DFT results

Compound	Symmetry	Case	Functional	Calculated lowest direct bandgap [eV]	experiment
open-framework elemental silicon (Si24)	-	-3.6% strain along the [010] axis, no transverse cell relaxation	HSE06@PBE	0.930	unstrained Si (Cmcm): smallest direct gap = 1.39 eV (powder, optical absorption edge)
rhombohedral AlIn$_{3}$O$_{6}$	No. 148	-	GGA-PBEsol	1.599	-
monoclinic La$_{2}$Sc$_{2}$N$_{3}$F$_{3}$	No. 6	-	r²SCAN	2.376	-
cubic Ba$_{2}$SnPbO$_{6}$	No. 225	(001)-plane biaxial strain: -1%	HSE	0.497	-
Li2NbBiO6	R-3	-	HSE06@PBE	3.305	-
orthorhombic Ga$_{2}$AlN$_{3}$	No. 71	under uniaxial strain of +0.5% in the [001] direction	LDA	1.207	Ga2AlN3 (alloy, P63mc): band gap = 4.09 eV (film, photoluminescence peak)
tetragonal aluminum orthovanadate	No. 113	-	HSE	2.178	-
Pb2TeS	P-4m2	-	BLYP	0.821	-